* ScRu2Bi, (110) film, about 9 Å thick, with Os for the outermost Ru: GGA-PBEsol density of electronic states g(E) within roughly 0.2 eV on either side of the Fermi level 0.838 states/eV per atom
* ZrTaIr2 in P4/mmm, (110) surface, 6.3 Å film: HSE06 hybrid DFT density of electronic states g(E) within roughly 0.2 eV on either side of the Fermi level 0.628 states/eV per atom
* TaSnPtS6 in Cm: HSEsol density of electronic states g(E) within roughly 0.2 eV on either side of the Fermi level 0.302 states/eV per atom
* SrIrNiZn, thin (11-20)-oriented layer, about 8 Å thick: vdW-DF2 density of electronic states g(E) within roughly 0.2 eV on either side of the Fermi level 0.748 states/eV per atom
* TaPt<sub>2</sub>(001) surface in I4/mmm, 8.4 Å film: HSE06 hybrid DFT density of electronic states g(E) within roughly 0.2 eV on either side of the Fermi level 0.661 states/eV per atom
* IrCo<sub>7</sub>(11-20) surface in R-3m, 5.1 Å film: GGA-PBEsol density of electronic states g(E) within roughly 0.2 eV on either side of the Fermi level 1.215 states/eV per atom, spin polarization P close to the Fermi level -50.02 %, maximum local spin moment 1.872 μ_B
* Mo3Pd2N in P4132, (001) surface, 5.1 Å film: HSE03 density of electronic states g(E) within roughly 0.2 eV on either side of the Fermi level 0.734 states/eV per atom
* TaW<sub>2</sub>MoN<sub>4</sub>(11-20) surface in P-6m2, 7.1 Å film: GGA-PBEsol density of electronic states g(E) within roughly 0.2 eV on either side of the Fermi level 0.597 states/eV per atom
* SrPtGe3 in I4mm, (100) surface, 9.0 Å film: rVV10 (remark: doubtful) density of electronic states g(E) within roughly 0.2 eV on either side of the Fermi level 0.376 states/eV per atom
* CeAl in Cmcm: GGA-PBEsol density of electronic states g(E) within roughly 0.2 eV on either side of the Fermi level 2.630 states/eV per atom, spin polarization P close to the Fermi level 42.27 %, maximum local spin moment 0.477 μ_B [measured: ordered moment 1.72 μB (polycrystal, for Ce, neutron scattering)]
* AuInSb in P3m1, (11-20) surface, 6.1 Å film: DFT-LDA density of electronic states g(E) within roughly 0.2 eV on either side of the Fermi level 0.372 states/eV per atom
* BaAu3Ge in I4mm, (100) surface, 11.9 Å film: AM05 density of electronic states g(E) within roughly 0.2 eV on either side of the Fermi level 0.401 states/eV per atom
* V<sub>2</sub>FePt<sub>6</sub>(10-10) surface in P-62m, 19.1 Å film: r2SCAN meta-GGA (remark: not the ground state) density of electronic states g(E) within roughly 0.2 eV on either side of the Fermi level 0.743 states/eV per atom, spin polarization P close to the Fermi level 5.87 %, maximum local spin moment 3.416 μ_B
* Pt2PdTe6 in P-31m: HSE12s density of electronic states g(E) within roughly 0.2 eV on either side of the Fermi level 0.283 states/eV per atom
* NiAl<sub>2</sub>(100) surface in I4/mmm, 6.0 Å film: DFT-LDA (remark: doubtful) density of electronic states g(E) within roughly 0.2 eV on either side of the Fermi level 0.602 states/eV per atom
* Co<sub>2</sub>Pt<sub>3</sub>(110) surface in I4/mmm, 5.7 Å film: HSE12s density of electronic states g(E) within roughly 0.2 eV on either side of the Fermi level 0.366 states/eV per atom, spin polarization P close to the Fermi level -38.54 %, maximum local spin moment 2.704 μ_B
* Pd<sub>4</sub>Ni in I4/mmm: MS1 density of electronic states g(E) within roughly 0.2 eV on either side of the Fermi level 1.033 states/eV per atom, spin polarization P close to the Fermi level -50.40 %, maximum local spin moment 1.162 μ_B
* Ir<sub>3</sub>Co<sub>2</sub>(10-11) surface in R-3m, 4.6 Å film: r2SCAN meta-GGA (remark: doubtful) density of electronic states g(E) within roughly 0.2 eV on either side of the Fermi level 1.134 states/eV per atom
* Ba2CaAu in R3m, (11-20) surface, 8.9 Å film: SOGGA density of electronic states g(E) within roughly 0.2 eV on either side of the Fermi level 1.170 states/eV per atom
* PtAu<sub>3</sub>(11-20) surface in R-3m, 4.3 Å film: r2SCAN meta-GGA (remark: doubtful) density of electronic states g(E) within roughly 0.2 eV on either side of the Fermi level 0.709 states/eV per atom
* GaAlAs2 in Imm2: DFT-LDA density of electronic states g(E) within roughly 0.2 eV on either side of the Fermi level 0.390 states/eV per atom
* BaPd2Sb2 in P4/nmm: r2SCAN meta-GGA density of electronic states g(E) within roughly 0.2 eV on either side of the Fermi level 0.509 states/eV per atom
* PtNi<sub>3</sub>Cu<sub>2</sub>Al<sub>4</sub>(11-20) surface in P3m1, 6.0 Å film: r2SCAN meta-GGA density of electronic states g(E) within roughly 0.2 eV on either side of the Fermi level 0.511 states/eV per atom
* Hf<sub>4</sub>InGaN<sub>2</sub>(11-20) surface in P-6m2, 4.8 Å film: GGA-PBEsol density of electronic states g(E) within roughly 0.2 eV on either side of the Fermi level 0.534 states/eV per atom